First-principles data

At the r2SCAN meta-GGA level, an isolated sheet of BN (P6̄m2, no. 187) (1L nanosheet) shows a calculated Eg of 5.2 eV. In the lab, BN (P-6m2) shows an optical gap of 6.15 eV (nanostructure, 1 layer, 4 K, deep-UV reflectance contrast).
At the LAK level, O₆Sc₃Y (R3, no. 146) shows a calculated Eg of 5.0 eV.
According to GGA-PBE, Ca₆GeO₂Sn (Fm3̄m, no. 225) has a calculated Eg of 0.0 eV.
According to HSE06@PBE, a (101̄0)-oriented surface of GaLiS₂ (P3̄m1, no. 164) (slab thickness = 9.2 Å) has a calculated Eg of 2.4 eV. When bulk GaLiS2 (orthorhombic Pna21) is measured, the band gap is 4.15 eV (single crystal, optical absorption).